rVV10 predicts that boron nitride in Fmm2 has a mh* (harmonic average over directions) of 0.946 m0.

DFT (PBEsol) gives ordered MgS₀.₂₅Te₀.₇₅ in P4̄m2 (+1.5% biaxial strain in the (001) plane, other dimensions held) an E(ε) − E(0) of 3.283 meV per atom and a direction-averaged in-plane stress σip (positive for tension) of 1.270 GPa.

DFT (PBE) gives Fe3PdPtNi in P3m1 (on the lattice of Fe3CoPtNi) a DOS within ~0.2 eV of EF of 0.548 states/eV per atom, a spin polarization near the Fermi level of -23.05 % and a largest local magnetic moment (spin contribution) of 2.703 μB.

PET-MAD-S 1.6+D3(BJ) (machine-learned potential) gives 1T-hafnium disulphide (+0.8% biaxial strain in the (0001) plane) an E(ε) − E(0) of 1.417 meV per atom and a direction-averaged in-plane stress σip (positive for tension) of 1.248 GPa.

DFT (PBEsol) gives Lu₂AgTl in Fm3̄m (at 4.5 GPa) a lowest Γ-point phonon frequency excluding acoustic modes (imaginary reported as negative) of 75.61 1/cm.

DFT-LDA predicts that Ag₅CuSb₂ in Pmm2 has a volume of 17.5 Å3/atom.

PBE+U predicts that Sc₂Cr₂Fe₂O₉ in Pbam has a volume of 11.9 Å3/atom.

DFT (PBE) gives Mg2GeSiO6 in R3 (R3 order with 12% unlike pairs) a volume of 9.7 Å3/atom.

DFT (PBEsol) predicts that titania in P3₂21 (-2.4% biaxial strain in the (11-20) plane) has a lattice constant a of 5.596 angstrom, a c of 6.123 angstrom, a mass per unit volume of 2.379 g/cc, a mean nearest-neighbour distance of 1.808 angstrom, a minimum first-shell distance around Ti of 1.808 angstrom and a first-shell Ti bond distance (max.) of 1.810 angstrom. In experiments on unstrained TiO2 (rutile, P42/mnm), the density is 4.26 g/cm³ (white pigment).

DFT (PBEsol) predicts that Ti4HfCN4 in R3m (-0.75% biaxial strain in the (0001) plane) has a volume of 9.8 Å3/atom.

DFT (PBEsol) gives hcp Ag in P63/mmc a mass per unit volume of 10.73 g/cc, a mean nearest-neighbour distance of 2.868 angstrom, a lattice constant a of 2.870 angstrom, a c of 4.681 angstrom and a mean Ag-site bond distance (CN = 12) of 2.869 angstrom. Measurements on Ag (P63/mmc) find a = 2.93, c = 4.79 Å (diffraction). Measurements on Ag (Fm-3m) find a density of 10.5 g/cm³ (bulk).

SCAN predicts that rhombohedral antimony in R3̄m (+2.4% uniaxial strain along [0001]) (remark: doubtful: the k-mesh, or the interpolation on it, may be too coarse) has a DOS within ~0.2 eV of EF of 0.081 states/eV per atom.

EAM (force field) gives FeAu3 in Pm-3m (remark: not the ground state; without LO-TO splitting) a highest Γ-point phonon frequency of 181 1/cm.

WC predicts that CoSnH₃ in Cmcm has a DOS within ~0.2 eV of EF of 0.391 states/eV per atom.

r2SCAN meta-GGA predicts that RuCuAl in P3m1 (at 9 GPa) has a volume of 12.7 Å3/atom.

DFT-LDA gives V₃Mn₃Sn₂ in Amm2 (+1.6% biaxial strain in the (001) plane, other dimensions held) (remark: doubtful) a DOS within ~0.2 eV of EF of 0.938 states/eV per atom, a spin polarization near the Fermi level of 23.35 % and a largest local magnetic moment (spin contribution) of 1.993 μB.